Experimentally, unstrained ZnSe (F-43m) has an electronic permittivity of 5.9 and a refractive index of 2.4 (at 2500 nm). According to LDA, zinc-blende ZnSe (F-43m, no. 216) (+1.5% uniaxial strain along [001]) (remark: doubtful) has a ⟨ε_∞⟩ of 7.508 and a directionally averaged long-wavelength refractive index of 2.740. According to PBEsol, Mg2Zn3Se3S2 (Cm, no. 8) has a ⟨ε_∞⟩ of 5.825 and a directionally averaged long-wavelength refractive index of 2.414.